| crystal | symmetry | system | functional | remark | result | measured |
|---|---|---|---|---|---|---|
| ordered In0.5Ga0.5N | P3m1 | +3.6% shear strain between [0001] and [1-100] | r²SCAN | - | calculated smallest direct gap 0.642 eV | In0.5Ga0.5N (alloy, wurtzite, P63mc): band gap 1.75 eV (film, 295 K, optical absorption) |
| Cs2Pb2Br5I | Cmmm | - | GGA-PBEsol | - | volume 42.0 Å³ per atom | - |
| SrZn2P2 | P-3m1 | - | DFT-LDA | - | volume 19.4 Å³ per atom | - |
| cubic PbTiO3 | Pm-3m | - | GGA-PBEsol | - | energy of formation -2.35 eV per atom | PbTiO3 (macedonite, P4mm): formation enthalpy -1198.7 kJ/mol (298.15 K) |
| Pb2FeCoO6 | Fm-3m | at 8 GPa | DFT-LDA | - | lattice constant a 7.416 Å; density 10.18 g/cm³; mean distance to the nearest neighbour 2.007 Å; shortest distance from O to its first shell of neighbours 1.853 Å; longest distance from O to its first shell of neighbours 1.855 Å; change in volume -3.677 % | - |
| HfZr2TiO8 | I-42m | +1.5% uniaxial strain along [100] | r²SCAN | - | volume 11.1 Å³ per atom | - |
| GaAlNP | P3m1 | - | GGA-PBEsol | without LO-TO splitting | top optical phonon 543 cm⁻¹ | - |
| h-scandium mononitride | - | - | SCAN | - | calculated smallest direct gap 1.601 eV | ScN (rock-salt, Fm-3m): smallest direct gap 2.1 eV |
| Zn2SnGeO6 | R3 | - | SevenNet-0 (machine-learned potential) | - | volume 11.1 Å³ per atom | - |
| h-BN | P63/mmc | +1.5% biaxial strain in the (0001) plane | DFT-LDA | - | energy relative to the unstrained cell 13.22 meV/atom; mean in-plane stress, positive in tension 15.82 GPa | - |
| La2AgInSb4 | P-4m2 | - | GGA-PBEsol | - | volume 27.0 Å³ per atom | - |
| ZnGeO2 | C2/m | at 4.5 GPa | rev-vdW-DF2 | - | lattice constant a 4.368 Å; lattice constant b 4.236 Å; lattice constant c 9.871 Å; density 6.188 g/cm³; mean distance to the nearest neighbour 2.035 Å; shortest distance from Zn to its first shell of neighbours 2.096 Å | - |